Calculated properties

formula & space group & system & expt. & method & result \\
\hline
P-AuBr & - & - & volume = 28.02 Å³/atom (diffraction) & r²SCAN+rVV10 & V/N 27 A^3/atom \\
CsPdTe & C2/m & (100) surface & - & r²SCAN+rVV10 & IP 2.4 eV \\
tetragonal LiPmF$_4$ & #88 & - & - & DFT-r2SCAN & V/N 13 A^3/atom \\
LiO & Fm-3m & no spin & Li2O2 (hexagonal, P63/mmc): formation enthalpy = -633.9 kJ/mol (298 K) & DFT-PBE & formation energy from the elements -0.9 eV atom⁻¹ \\
MoSe2: monolayer MoSe2 with 3 H added and 2 Se removed, structure aabb47 & - & - & - & PBEsol & total energy change from the initial state -3.31 eV \\
H|Si2|H with 15×10¹² holes per cm² & - & - & - & DFT-r2SCAN & Stark-effect gap shift ΔE$_g$ -6 meV; gate voltage -1.63 V; capacitive equivalent thickness 1.71 nm \\
trigonal PbO$_2$ & #164 & - & PbO2 (β, P42/mnm): optical gap = 1.7 eV & DFT-HSE06 & computed band gap 1.4 eV \\
Zn4SiTe6 & P-421m & interstitial H & - & r²SCAN+rVV10, against HSE06's band edges & E$_C$ − E$_D$ 1.03 eV; acceptor ionization energy 0.95 eV; deepest defect level measured from the nearest band edge 0.95 eV \\
hexagonal YAuSi (10-13) & #194 & - & - & DFT-r2SCAN & surface energy γ 1.4 J m⁻² \\
orthorhombic ZrGaSb & #63 & - & - & DFT-r2SCAN & formation energy from the elements -0.4 eV atom⁻¹ \\
orthorhombic CsMoO$_2$F$_3$ & #74 & - & - & DFT-HSE06 & computed minimum direct band gap 5.17 eV \\
KHF2 & Pnnm & (010) surface & - & r²SCAN+rVV10 & surface energy γ 0.2 J m⁻² \\